Computed values

BaAgBr3 (space group C2/m, #12) by PBEsol => static dielectric constant κ 7.8
AgSeO3 (space group P21/m, #11), under biaxial strain of +3% in the (001) plane by HSE06 => lattice parameter a 5.582 angstrom, cell parameter along the b axis 7.225 angstrom, c lattice constant 6.728 angstrom, ρ 5.885 g/cm³, mean nearest-neighbor separation 1.845 angstrom, minimum distance from O to its nearest neighbors 1.636 angstrom
Ba2Au2Sn (space group C2/m, #12) by HSE06 => N(E) within ~0.4 eV of EF 0.282 states/eV per atom
Y2Ni2In (space group Immm, #71) by HISS => atomic volume 19.8 A^3/atom
Ti2TaGe2Si4 (space group C222) by revTPSS => atomic volume 14.3 A^3/atom
IrPt2Ag (space group Pmmm, #47) by vdW-DF-cx => lowest zone-center optical phonon frequency (negative if imaginary) 93.93 cm-1
AlPt (space group P4/mmm, #123) by optB86b-vdW => calculated energy gap 0.00 eV; vs observed: AlPt (P213): band gap = 0 eV (a metal, no gap)
ferroelectric LiTaO3 (space group R3c) by HSE06 => calculated energy gap 5.37 eV; vs observed: band gap = 4.8 eV (powder, UV-vis diffuse reflectance)
La3BiO3 (space group C2/m, #12) by HISS => calculated lowest direct band-gap energy E_dir 1.440 eV
NiAu4Cd (space group P4/mmm, #123) by PBEsol => lowest zone-center optical phonon frequency (negative if imaginary) 52.61 cm-1
Na2SrSiO4 (space group I-42m, #121) by PBEsol => lowest zone-center optical phonon frequency (negative if imaginary) 76.24 cm-1, mean electronic dielectric constant ε∞ 2.949, zero-frequency electronic refractive index (directional average) 1.717, birefringence (ne − no) 0.059
RbLiCu2Br4 (space group I222) by HSE06 => ρ 3.572 g/cm³, mean nearest-neighbor separation 2.481 angstrom, lattice parameter a 6.793 angstrom, cell parameter along the b axis 8.287 angstrom, c lattice constant 8.902 angstrom, mean distance between the rubidium site and the 8 closest atoms 3.636 angstrom
Ag2TeI4 (space group I4/m, #87) by LDA (remark: doubtful) => directionally averaged hole effective mass (harmonic mean) 1.466 m_0
BaP2 (space group I41/amd) by PBEsol (remark: doubtful) => N(E) within ~0.2 eV of EF 0.323 states/eV per atom
Rh2InSn (space group P4/mmm) by PBEsol (remark: without LO-TO splitting) => highest optical phonon frequency at Γ 200 cm-1
HfTaN (space group Pmn21, #31), using the HfZrN cell parameters by r2SCAN => N(E) within ~0.2 eV of EF 0.475 states/eV per atom, Drude plasma energy ħω_p averaged over directions 3.784 eV, ρ × λ (directional average) 15.18 10⁻¹⁶ Ω m²
SrCu3O4 (space group P4/mmm, #123) by PBEsol => N(E) within ~0.4 eV of EF 0.338 states/eV per atom, spin polarization near the Fermi level 16.59 %, GH 40.21 GPa, polycrystalline Young's modulus (Hill) 105.6 GPa, elastic stiffness coefficient c11 308.2 GPa, elastic stiffness coefficient c12 146.1 GPa
InMnGaF6 (space group P312), -1.5% biaxial strain in the (0001) plane by r2SCAN => lowest zone-center optical phonon frequency (negative if imaginary) 50.63 cm-1
Pb6SSe5 (space group C2/m, #12), under biaxial strain of +0.5% in the (100) plane by GFN1-xTB (tight binding) => E(ε) − E(0) 0.247 meV atom⁻¹, direction-averaged in-plane stress σip (positive for tension) 0.337 GPa
Pt2NiZn (space group Cmmm, #65) by r2SCAN => atomic volume 13.5 A^3/atom
YTlGeI6 (space group P312, #149) by PBE0 => atomic volume 44.7 A^3/atom
Ga3Al2N4Sb (space group R3m, #160) by PBEsol => calculated energy gap 0.00 eV
InAl3P3As (space group Amm2), at 2 GPa by PBEsol+D3 => calculated energy gap 0.78 eV
K2CaMgF6 (space group Fm-3m, #225), using the Rb2CaMgF6 cell parameters by PBE0-1/3 => calculated lowest direct band-gap energy E_dir 10.47 eV
Sc2MnAgC (space group P4/mmm, #123) by WC => magnetic moment per atom 0.00 Bohr magnetons per atom
WVC2 (space group P31m, #157) by PBEsol => ΔHf 0.04 eV atom⁻¹
Mg2YSi2 (space group P4/mmm, #123), under biaxial strain of -0.8% in the (001) plane by PET-OMAD-S (machine-learned potential) => E(ε) − E(0) 1.326 meV atom⁻¹, direction-averaged in-plane stress σip (positive for tension) -1.363 GPa
Cs2SiP2 (space group Ibam, #72), using the Cs2GeP2 cell parameters by HSE06 => calculated energy gap 2.03 eV
InAl4P4As (space group R3m) by r2SCAN => average electron effective mass 0.34 m_0
Sn6SiO8 (space group F-43m) by r2SCAN => lowest zone-center optical phonon frequency (negative if imaginary) -88.94 cm-1, mean electronic dielectric constant ε∞ 5.019, birefringence (ne − no) 0.000
BaRuAs2 (space group R-3m, #166) by r2SCAN+SOC => atomic volume 22.7 A^3/atom
WIrCu (space group P4/nmm, #129) by r2SCAN => atomic volume 13.9 A^3/atom